{"compound": "ordered AlAs0.5P0.5", "space_group": "Cm", "method": "GFN1-xTB (tight binding)", "Hill-averaged shear modulus GH [GPa]": 33.15, "VRH-averaged elastic modulus E [GPa]": 85.63, "maximum zone-centre vibrational frequency of the computational cell [cm-1]": 390.7, "ΔH_mix relative to AlAs (P63mc) and AlP (P63mc) [meV per atom]": -27.26, "Voigt-Reuss-Hill Poisson ratio ν_VRH": 0.291, "empirical-model Hv [GPa]": 5.006}
{"compound": "Nb2CrCo3", "space_group": "P63/mmc", "system": "Zn_{Cr} defect, x_Zn = 25%", "method": "r²SCAN", "lattice parameter a [Å]": 4.821, "cell length c [Å]": 7.582, "⟨dNN⟩ (dopant site, 6-fold coordination) [Å]": 2.418, "volume change per atom [%]": 0.495}
{"compound": "Zr3Al", "system": "(0001)-oriented slab, film thickness ~10 Å", "method": "r²SCAN", "E_vac − EF [eV]": 4.1}
{"compound": "zinc blende AlN(110) surface", "system": "t_film = 7.7 Å", "method": "RPBE", "IP [eV]": 5.3, "measured": "AlN (P63mc): ionisation energy = 9.5 eV (air-exposed epitaxial film, unchanged after sputter and anneal, synchrotron ARUPS)"}
{"compound": "Li2HfO3(010) surface", "space_group": "C2/c", "system": "t_film = 4.5 Å", "method": "GGA-PBE", "IP [eV]": 4.8}
{"compound": "CuPt-ordered InGaSb2", "space_group": "R3m", "system": "(11-20) surface, 8.9 Å film", "method": "MS2", "electron affinity [eV]": 4.0}
{"compound": "ScGe2SbTe5", "space_group": "P3m1", "system": "Pb_{Sb} defect, 1 in every 4 substituted", "method": "LDA", "remark": "doubtful: it includes the strain energy of another functional's geometry", "energy of substitution [eV]": -0.3}
{"compound": "ordered ZrGe0.5Si0.5O4", "space_group": "P2/m", "method": "rigid-ion Morse (force field)", "mean atomic volume [Å^3/atom]": 11}
{"compound": "Cu3AgSO", "space_group": "R3m", "method": "GGA-PBE", "incompressibility [GPa]": 52}
{"compound": "anti-NiAs-type NbN(10-10) surface", "system": "t_film = 10.3 Å", "method": "LDA+SOC", "theoretical band gap Eg [eV]": 0.0, "measured": "bulk NbN (δ, cubic, Fm-3m): band gap = 0 eV (a metal, no gap)"}
{"compound": "WMo3S8", "space_group": "Imm2", "method": "r²SCAN+rVV10", "theoretical widest gap in the density of states around EF [eV]": 0.878, "theoretical E_LUMO − E_HOMO [eV]": 0.878}
{"compound": "MgTe(001) surface", "space_group": "Fm-3m", "system": "t_film = 14.9 Å", "method": "PBE+D3", "remark": "doubtful: it includes the strain energy of another functional's geometry", "E_surf [J m-2]": 0.4}
{"compound": "ordered Sc0.5In0.5N", "space_group": "P3m1", "method": "GGA-PBEsol", "lowest Γ-point phonon frequency excluding acoustic modes (imaginary reported as negative) [cm-1]": 122.0}
{"compound": "orthorhombic GeSe", "system": "2D form, N = 3 layers", "method": "rev-vdW-DF2", "electron affinity [eV]": 3.8, "measured": "GeSe (Pnma): electron affinity = 4.27 eV (ionisation energy less the band gap)"}
{"compound": "AlNi", "space_group": "C2/m", "method": "vdW-DF-C09", "remark": "doubtful: it includes the strain energy of another functional's geometry", "formation energy [eV/atom]": -0.5, "measured": "AlNi (Pm-3m): formation enthalpy = -0.6141 eV/atom (298 K)"}
{"compound": "InGaSe2", "space_group": "R3m", "method": "PET-OMAD-S+D3(BJ) (machine-learned potential)", "mean atomic volume [Å^3/atom]": 25}
{"compound": "PbGeCTe", "space_group": "P3m1", "system": "2D form, layer number N = 1", "method": "LDA", "remark": "doubtful", "E_vac − EF [eV]": 3.6}
{"compound": "ordered Hf0.5Zr0.5CuSi2", "space_group": "P4mm", "system": "Si_{Cu}^{0} defect, 32-site supercell", "method": "GGA-PBE", "mean outward NN displacement Δr around the defect [Å]": 0.026, "maximum host-atom displacement Δr_max [Å]": 0.131}
{"compound": "α-PbF2", "method": "GGA-PBEsol", "lattice parameter a [Å]": 6.392, "b [Å]": 3.857, "cell length c [Å]": 7.644, "measured": "a = 6.447, b = 3.902, c = 7.651 Å (cotunnite (alpha), powder, 300 K, Pnma setting, x-ray diffraction, on the paper's own axes)"}
{"compound": "1T-SnSe2", "method": "LDA", "mean atomic volume [Å^3/atom]": 25, "measured": "volume = 25.64 Å³/atom (diffraction)"}
{"compound": "PtS", "space_group": "P42/mmc", "system": "neutral S-on-Pt antisite, under -0.75% of biaxial strain in the (001) plane, 32-atom cell, S-rich", "method": "PET-MAD-S 1.6 (machine-learned potential)", "defect formation energy [eV]": 0.5}
{"compound": "HfSnSe4(001) surface", "space_group": "I41/a", "system": "t_film = 13.7 Å", "method": "GGA-PBEsol", "density of electronic states g(E) within roughly 0.2 eV on either side of the Fermi level [states/eV per atom]": 0.234}
{"compound": "ordered TiS0.5TeSe0.5", "system": "2D form", "method": "PET-MAD-S 1.6 (machine-learned potential)", "remark": "doubtful: the cell and its end members may not have kept one structure", "mixing energy relative to isostructural Ti2SSe3 and Ti2STe3 sheets [meV per atom]": 0.505}
{"compound": "ordered Zr0.5Ti0.5N(11-20) surface", "space_group": "R-3m", "system": "t_film = 6.3 Å", "method": "r²SCAN", "E_vac − EF [eV]": 3.0}